DFT results

| formula | space group | system | lab value | method | remark | result |
|---|---|---|---|---|---|---|
| cubic yttrium aluminum nitride (Y3AlN4) | P-43m, no. 215 | - | - | r2SCAN0 | - | calculated maximum gap around the Fermi energy 2.678 eV; calculated energy separation between the highest filled and lowest empty states 2.678 eV |
| Ge7Si | P3m1 | - | - | mBJ | - | calculated maximum gap around the Fermi energy 0.726 eV; calculated energy separation between the highest filled and lowest empty states 0.726 eV |
| rhombohedral Al7P2As5 | R3m, no. 160 | - | - | r2SCAN | - | calculated maximum gap around the Fermi energy 1.718 eV; calculated energy separation between the highest filled and lowest empty states 1.718 eV |
| monoclinic Mg2Cd2ZnHgTe6 | C2, no. 5 | In replacing Cd (site 2 of 2), dopant: In, 25% | - | RPBE | - | calculated maximum gap around the Fermi energy 0.766 eV; calculated energy separation between the highest filled and lowest empty states 0.000 eV |
| Mo4S2AsTe5 | P3m1 | far pair | - | r2SCAN+rVV10 | doubtful: the moment doesn't fit the electron count, so bands are partly filled on this k-mesh | calculated maximum gap around the Fermi energy 0.210 eV; calculated energy separation between the highest filled and lowest empty states 0.000 eV |
| cubic thallium vanadium sulfide (Tl3VS4) | I-43m, no. 217 | Se replacing S, substitution level 1/16 | undoped Tl3VS4 (I-43m): optical gap = 1.8 eV (optical transmittance edge) | PBEsol | - | calculated maximum gap around the Fermi energy 1.748 eV; calculated energy separation between the highest filled and lowest empty states 1.748 eV |
| trigonal In3GaTe2Se2 | P3m1, no. 156 | - | - | HSE06 | - | calculated maximum gap around the Fermi energy 0.682 eV; calculated energy separation between the highest filled and lowest empty states 0.682 eV |
| rhombohedral dialuminum trisulfide (Al2S3) | R-3c, no. 167 | neutral Al monovacancy, 30-atom host supercell | undoped Al2S3 (wurtzite): band gap = 4.1 eV (298 K) | r2SCAN0 | doubtful: the moment doesn't fit the electron count, so bands are partly filled on this k-mesh | calculated maximum gap around the Fermi energy 2.825 eV; calculated energy separation between the highest filled and lowest empty states 0.000 eV; net μ_spin per cell 2 Bohr magnetons; highest spin magnetic moment among all atomic sites 0.299 Bohr magnetons |
| aurous bromide (AuBr) | - | Te replacing Br in a sheet, dopant: Te, 5.56% | - | HSE06 | doubtful: the cells may differ in a second way, such as a distortion that only some of them made, so their differences needn't come from the stated change | calculated maximum gap around the Fermi energy 2.016 eV; calculated energy separation between the highest filled and lowest empty states 0.784 eV; net μ_spin per cell 1 Bohr magnetons; highest spin magnetic moment among all atomic sites 0.315 Bohr magnetons |
| monoclinic Mg2Cd2SeTe3 | C2, no. 5 | Bi replacing Cd, substitution level 1/8 | - | r2SCAN | - | calculated maximum gap around the Fermi energy 0.683 eV; calculated energy separation between the highest filled and lowest empty states 0.536 eV |
| orthorhombic magnesium zinc oxide (MgZn2O3) | Cmc2_1, no. 36 | Ga replacing Zn (site 2 of 2), substitution level 1/8 | MgZn2O3 (alloy, P63mc): band gap = 3.99 eV (film, optical transmission) | r2SCAN+rVV10 | - | calculated maximum gap around the Fermi energy 1.799 eV; calculated energy separation between the highest filled and lowest empty states 0.000 eV |
| rhombohedral GeSb2SeTe3 | R3m, no. 160 | -1.5% biaxial strain in the (0001) plane, indexed on the ordered cell | - | HSE06 | - | calculated maximum gap around the Fermi energy 0.207 eV; calculated energy separation between the highest filled and lowest empty states 0.207 eV |
| InAlP2 | P-4m2 | Ge substituting for Al, 1 in 8 | Al0.5In0.5P (alloy, F-43m): smallest direct gap = 2.61 eV (film, 6e+17 carriers per cm³, p-type cladding layer in laser structure, photoreflectance) | HSE06 | - | calculated maximum gap around the Fermi energy 1.256 eV; calculated energy separation between the highest filled and lowest empty states 0.000 eV |
| fergusonite yttrium orthoniobate | C2/c, no. 15 | N replacing O (3-fold site), dopant: N, 12.5% | undoped YNbO4 (C2/c): band gap = 4.4 eV (transmittance) | PBE | - | calculated maximum gap around the Fermi energy 2.172 eV; calculated energy separation between the highest filled and lowest empty states 0.473 eV |
| monoclinic ZrTiSi2O8 | Pm, no. 6 | - | - | PBE0 | - | calculated maximum gap around the Fermi energy 6.799 eV; calculated energy separation between the highest filled and lowest empty states 6.799 eV |
| tetragonal gallium monophosphide (GaP) | I-4m2, no. 119 | at a (001) biaxial strain of +1.2% | unstrained GaP (cubic, F-43m): band gap = 2.26 eV (300 K) | PBE+D3 | - | calculated maximum gap around the Fermi energy 1.456 eV; calculated energy separation between the highest filled and lowest empty states 1.456 eV |
| monoclinic Ge3Si11 | Cm, no. 8 | - | - | HSE06 | doubtful: the k-points may have missed a band edge, or a crossing of bands | calculated maximum gap around the Fermi energy 1.211 eV; calculated energy separation between the highest filled and lowest empty states 1.211 eV |
| ZrO2 | P-3m1 | N substituting for O, 16.7% N | undoped ZrO2 (phase not stated): band gap = 5.68 eV | MS2 | - | calculated maximum gap around the Fermi energy 2.040 eV; calculated energy separation between the highest filled and lowest empty states 0.841 eV |
| orthorhombic hafnium germanate (HfGeO4) | Cmmm, no. 65 | N replacing O (next to 1 Ge and 2 Hf), dopant: N, 6.25% | - | HSE06@PBE | - | calculated maximum gap around the Fermi energy 2.208 eV; calculated energy separation between the highest filled and lowest empty states 2.208 eV; net μ_spin per cell 1 Bohr magnetons; highest spin magnetic moment among all atomic sites 0.256 Bohr magnetons |
| MgCdZn2S4 | P3m1 | - | - | PBE0@PBE | - | calculated maximum gap around the Fermi energy 3.440 eV; calculated energy separation between the highest filled and lowest empty states 3.440 eV |
| SnSi3C4 | R3m | Bi substituting for Sn, 1 in 4 | - | r2SCAN | - | calculated maximum gap around the Fermi energy 0.753 eV; calculated energy separation between the highest filled and lowest empty states 0.000 eV |
| trigonal indium aluminum nitride (InAlN2) | P3m1, no. 156 | - | Al0.5In0.5N (alloy, wurtzite, P63mc): optical gap = 2.56 eV (film, sputtered on sapphire, degenerate n-type 10^20-10^21 cm-3, Burstein-Moss shifted) | HSE06 | - | calculated maximum gap around the Fermi energy 1.290 eV; calculated energy separation between the highest filled and lowest empty states 1.290 eV |
| low cristobalite (silicon(IV) oxide) | - | Sb replacing Si, substitution level 1/8 | undoped SiO2 (phase not stated): band gap = 9.0 eV (indirect) | HSE06@PBE | - | calculated maximum gap around the Fermi energy 3.252 eV; calculated energy separation between the highest filled and lowest empty states 1.874 eV; net μ_spin per cell 1 Bohr magnetons; highest spin magnetic moment among all atomic sites 0.192 Bohr magnetons |
| trigonal yttrium scandium indium nitride (YScInN3) | P3m1, no. 156 | - | - | mBJ | - | calculated maximum gap around the Fermi energy 2.076 eV; calculated energy separation between the highest filled and lowest empty states 2.076 eV |